{"formula": "CrNbO4", "sg": "Cmmm, No. 65", "xc": "GGA-PBE", "N(E) within ~0.2 eV of EF [states/eV per atom]": 0.158, "spin polarization around the Fermi energy [%]": 92.75, "G_VRH [GPa]": 100.1, "VRH Young's modulus [GPa]": 258.9, "highest spin moment of any atom [Bohr magnetons]": 2.326, "VRH Poisson's ratio": 0.293, "observed": "CrNbO4 (alloy, P42/mnm): shear modulus = 100 GPa, Young's modulus = 253 GPa"}
{"formula": "SnGeSi14", "sg": "P-42m, No. 111", "xc": "PET-OMAD-S (machine-learned potential)", "G_VRH [GPa]": 45.37, "VRH Young's modulus [GPa]": 114.9, "second-order elastic constant C11 [GPa]": 125.8, "second-order elastic constant C12 [GPa]": 60.75, "second-order elastic constant C13 [GPa]": 59.84, "second-order elastic constant C33 [GPa]": 126.1}